We ran r2SCAN on TaNb2VO10 (Pm) and found that its electron effective mass m* is 2.13 m_e. We ran PBEsol on MgTaNbO6 (P-421m) (-3% biaxial strain in the (100) plane) and found that its mean atomic volume is 11.1 Å³/atom. When W4Ag (I4/m) is calculated with LDA, the theoretical band gap is 0.00 eV. We ran PBEsol on CsKBrI (P4mm) (-1% biaxial strain in the (100) plane) and found that its mean atomic volume is 46.1 Å³/atom. When Ni (P63/mmc) (no spin) is calculated with PBEsol, the DOS at EF is 3.789 states/eV per atom, the mean Fermi speed is 1.255 10⁵ m/s and the total energy minus that of the run with ferromagnetic starting moments is 61.98 meV per Ni atom. When a 2D form of MoS2 is calculated with LDA, the theoretical Eg (direct) is 1.805 eV. We ran PBE0@PBE on GaAl7N8 (P3m1) (at 1.5 GPa) and found that its theoretical band gap is 5.42 eV. We ran PBE+U on Rb2V2Ga2O7 (Imm2) and found that its total magnetic moment per atom is 0.00 μ_B/atom. When Al2B3N5 (Cm) (-4.5% biaxial strain in the (001) plane) is calculated with PBE, the longest N–neighbour distance in the first coordination sphere is 1.487 Å and the out-of-plane strain normal to (001) is 1.223 %. We ran rigid-ion Morse (force field) on ZnSiO3 (Imm2) (-2% uniaxial strain along [010]) and found that its energy relative to the unstrained structure is 2.797 meV atom⁻¹ and its stress along the uniaxial loading direction (positive for tension) is -4.981 GPa. We ran PET-OMAD-S (machine-learned potential) on Ta5WN6 (Pmm2) and found that its mean atomic volume is 10.5 Å³/atom. We ran r2SCAN on InBeAs (P63/mmc) and found that its mean atomic volume is 20.8 Å³/atom. When CuAg3Cl4 (P-43m) is calculated with r2SCAN+D3(BJ), the theoretical band gap is 0.77 eV. We ran r2SCAN on Sn5Si3 (Cm) and found that its E_form is 0.16 eV per atom. When NiPS3 (C2/m) (+6.75% shear deformation between [100] and [010]) is calculated with PBE+D3(BJ), the harmonic average of the effective mass of holes over crystal directions is 0.821 m_e, the largest local magnetic moment (spin contribution) is 1.074 μB, the energy relative to the unstrained structure is 13.75 meV atom⁻¹ and the σ_shear is 3.675 GPa. As measured, unstrained NiPS3 (monoclinic layered honeycomb, C2/m) has an ordered moment of 1.05 μB (for Ni, quoted from earlier experiment). We ran WC on MnFe2Pd3 (P4/mmm) (+4.5% shear strain between [001] and [100]) and found that its total magnetic moment per atom is 1.83 μ_B/atom. We ran PBEsol on Ge3Si3N8 (C2) (-3% uniaxial strain along [001], other dimensions held) (remark: doubtful) and found that its harmonic average of the effective mass of holes over crystal directions is 1.293 m_e. When MoSb (Pm-3m) is calculated with PBE, the mass density is 9.857 g/cm^3, the avg. NN distance rNN is 2.877 Å, the unit-cell edge length a is 3.322 Å and the avg. NN distance at the Sb site (8 neighbors) is 2.877 Å. When Nb2CN (R-3m) (uniaxial strain ε = +1.6% along [0001]) is calculated with PET-MAD-S 1.6 (machine-learned potential), the lowest optical-branch frequency at the BZ center (negative for an imaginary mode) is 152.6 cm-1. We ran HSE06@PBE on a sheet of Al4N3Cl3 and found that its theoretical band gap is 4.39 eV. We ran GFN1-xTB (tight binding) on In2GaAlN4 (Aem2) and found that its mean atomic volume is 14.7 Å³/atom. We ran PBE on CaFeOS (Cmc21) (-1% equibiaxial strain in (001)) and found that its total magnetic moment per atom is 0.00 μ_B/atom. When AgCu (P3m1) is calculated with PBEsol, the mean atomic volume is 14.3 Å³/atom. We ran r2SCAN on CoNiSi2 (Pmm2) (remark: doubtful: it includes the strain energy of another functional's geometry) and found that its E_form is -0.38 eV per atom.